We ran r2SCAN meta-GGA on tetragonal AgCuBeI₄ (I4̄) and found that its computed band gap is 2.6 eV.

When orthorhombic Ra₂Sc₂O₅ (Ima2) is calculated with r2SCAN meta-GGA, the volume per atom is 17 Å³ per atom.

We ran r2SCAN+rVV10 on hexagonal SrAuBi (P6₃mc) and found that its computed band gap is 0.0 eV.

We ran r2SCAN meta-GGA on hexagonal VFeP₂ (P6₃/mmc) (remark: the magnetic order is undecided) and found that its maximum local moment m_max is 1.95 μB, its saturation magnetization is 0.00 T, its spin polarization ratio at the Fermi energy (absolute value) is 0.0 % and its energy gain of the FM state over the most stable alternative spin configuration is -2 meV per magnetic atom.

When Al3InAs4 on Al3GaAs2Sb2 at +0% strain, anion first is calculated with DFT (PBEsol), the barrier strain magnitude is 2.27 %.

When beta-zirconium (Im3̄m) (no spin) is calculated with r2SCAN meta-GGA, the ΔH_f is 0.1 eV per atom.

We ran r2SCAN meta-GGA on tetragonal RbNaAg₂H₄ (I4̄) and found that its volume per atom is 15 Å³ per atom.

When orthorhombic KTlCuCl₃ (Cmcm) is calculated with PET-MAD corrected by rev-vdW-DF2, by classical dynamics, the log₁₀ σ_Cu (ionic, 600 K, perfect crystal, MD with DFT-corrected potential, value or upper limit) is -2.11 S/cm.

We ran r2SCAN meta-GGA on orthorhombic Li₃MgAlTe₂S₂ (Pnma) and found that its volume per atom is 23 Å³ per atom.

We ran r2SCAN+rVV10 on trigonal Cu₂B₃N₃I₂ (P321) and found that its ΔH_f is -0.9 eV per atom.

When Ce2Cu2In (P4/mbm) is calculated with r2SCAN meta-GGA, the ΔH_f is -0.3 eV per atom.

When triclinic Rb₂SnTeO₆ (P1̄) is calculated with r2SCAN meta-GGA, the STH binding energy is 1.18 eV and the ε_STH − ε_VBM is 2.64 eV.

When orthorhombic BeNiF₆ (Pbca) is calculated with r2SCAN+rVV10, the net spin moment is 0.0 μB/atom.

We ran r2SCAN+rVV10, with faces that PET-OMat relaxed and DFT didn't on CsCl-type LiPb (face: (1 0 0)) and found that its formation energy ΔE_f of a 5 nm nanocrystal, based on slabs optimized with a machine-learning force field alone is -0.238 eV per atom.

When tetragonal Ba₂CdCl₂F₄ (I4/mmm) is calculated with r2SCAN+rVV10, the ΔH_f is -3.2 eV per atom.

When AlSb on GaSb at +1.45% strain, cation first is calculated with our DFT code (r2SCAN) (remark: positive if it keeps its carrier in the second material), the valence band offset is 0.391 eV and the conduction band offset (CBO) is 0.734 eV.

We ran r2SCAN+rVV10 on monoclinic NaLiMg₂Cl₆ (C2/m) and found that its computed band gap is 6.5 eV.

We ran VASP (PBEsol) on a crystal of InAs with magnesium doping of 10^19.45 per cm³, thermally annealed at 450 °C following 900 °C growth at anion share 0.66 under hydrogen at 10^−1 bar and found that its log₁₀ of the hole density in cm⁻³ is 19.45, its log10(compensating charge concentration [cm^-3]) is 16.71, its log10 dopant solubility [cm^-3] is 20.42 and its supersaturation (μ − μ_sat) is -0.364 eV.

When NbN-gated GaN with a 12-monolayer nitride barrier (layer sequence 7×Al, 1×In, 4×Al) and In in channel monolayer 3 at strain ε = +0% is calculated with our DFT code (PBE) (remark: planes in order from the GaN), the sheet electron density is 15.0 10¹²/cm², the minimum nitride-plane buckling Δz_min is 0.57 Å, the depth of the two-dimensional electron gas is 5.91 Å and the subband splitting ΔE is 0.817 eV.

We ran r2SCAN+rVV10 on cubic LiPaN₂(311) (Fm3̄m) and found that its ionisation energy is 2.8 eV.

We ran r2SCAN+rVV10 on KHgBi (P63/mmc) and found that its ΔH_f is -0.4 eV per atom.

When trigonal RaMg₂Bi₂ (P3̄m1) is calculated with r2SCAN+rVV10, the net spin moment is 0.0 μB/atom.

When monoclinic KClO3 (P21/m) is calculated with HSE06 hybrid DFT, the computed smallest direct gap is 7.14 eV. Measurements on it find a band gap of 8.0 eV (reflection and photoemission yield spectra).

We ran r2SCAN meta-GGA on orthorhombic RbYZnSe₃ (Cmcm) and found that its calculated density is 4.56 g cm⁻³, its signed distance to the hull of all other phases (positive above) is -7 meV atom⁻¹ and its energy of cohesion is 3.97 eV per atom.